DFT results

[r2SCAN meta-GGA] lithium aluminate (LiAlO2) (Pmmn, No. 59): V/N = 8.0 Å³ per atom [measured: LiAlO2 (P41212): volume 10.52 Å³/atom (diffraction)]
[HSE06 hybrid DFT] Li2AgBi (Cmcm): calculated energy gap = 0.47 eV
[r²SCAN+rVV10] LuWN3 (Pmc21): crystallographic density Dx = 11.49 g/cm3, energy relative to the most stable decomposition products = 6 meV per atom, atomisation energy per atom = 6.70 eV per atom
[r²SCAN+rVV10] KBiO2 (Fdd2, No. 43): formation enthalpy = -1.50 eV per atom
[r²SCAN+U] LiTiVO4 (P41, No. 76): net magnetization = 0.00 μB/atom
[r2SCAN meta-GGA] barium digermanide (BaGe2) (P4332, No. 212): formation enthalpy = -0.58 eV per atom
[r²SCAN+U] LiCrF5 (P21/c, No. 14) (remark: the magnetic order is undecided): net magnetization = 0.29 μB/atom
[r²SCAN+rVV10] Cs3BiCl6 (P42/m): energy change on hydrolysis to give HCl = 1.23 eV per H₂O
[r2SCAN meta-GGA] gallium tantalate (GaTaO4) (I41/a, No. 88): bulk modulus = 251 GPa
[DFT (PBE)] LuRuGe (Pnma, No. 62): formation enthalpy = -0.69 eV per atom
[r²SCAN+rVV10] Ba2V3O9 (P21, No. 4): calculated minimum direct band gap = 1.23 eV
[r2SCAN meta-GGA] Sr2CrRuO6 (P4/mmm): formation enthalpy = -2.36 eV per atom
[r2SCAN meta-GGA] NaLiLu2O4 (Pmma, No. 51): V/N = 12.2 Å³ per atom
[r2SCAN meta-GGA] Sc2Co (I4/mcm, No. 140): formation enthalpy = -0.13 eV per atom [measured: formation enthalpy -80.2 kJ/mol (give or take 0.02, by direct synthesis calorimetry)]
[G0W0 with the Bethe-Salpeter equation (from r²SCAN)] magnesium orthostannate (Mg2SnO4) (P4122, No. 91): lowest direct exciton energy (G0W0+BSE) = 5.46 eV, calculated exciton binding energy included in the optical gap = 0.42 eV
[r²SCAN+U] FeF2 (I41/amd): V/N = 15.5 Å³ per atom [measured: FeF2 (P42/mnm): volume 12.17 Å³/atom (diffraction)]
[r2SCAN meta-GGA] Li2ZnH4 (Fd-3m, No. 227): net magnetization = 0.00 μB/atom
[r²SCAN+U] CrB3O6 (P63/mmc, No. 194): largest atom-resolved magnetic moment = 2.41 μ_B, magnetisation μ0M = 0.00 T, energy of the lowest non-ferromagnetic order relative to the ferromagnetic state = -87 meV per magnetic atom
[DFT (PBE)] ZrFe4Co6Cu (P4/mmm, No. 123): formation enthalpy = -0.08 eV per atom
[HSE06 hybrid DFT] TlCuSe (P4/nmm, No. 129): calculated minimum direct band gap = 1.57 eV, crystallographic density Dx = 7.92 g/cm3, energy relative to the most stable decomposition products = 6 meV per atom
[DFT (PBE)] ScRh2Sn (Fm-3m, No. 225): net magnetization = 0.00 μB/atom
[r²SCAN+U fit to orders] Cs9Mn5F24 (P4/mmm), transition: Curie: mean-field Curie temperature from energy mapping = 93 K, Weiss temperature θ from a fit to spin-configuration energies = -81 K, magnon bandwidth W from a fit to the energies of magnetic configurations = 17 meV
[DFT-LDA] Rb2CaH4 (I4/mmm, No. 139), compare: mixture: band gap calculated within the local density approximation = 2.92 eV
[r2SCAN meta-GGA] calcium peroxide (CaO2) (Cmce, No. 64): formation enthalpy = -2.13 eV per atom [measured: CaO2 (CaC2 type, I4/mmm): formation enthalpy -157.5 kcal/mol (298 K)]